First-principles data

formula  symmetry  experiment  functional  average volume per atom [Å3/atom]
beta-Ga2O3  C2/m  volume = 10.44 Å³/atom (273 K, diffraction)  WC  10.7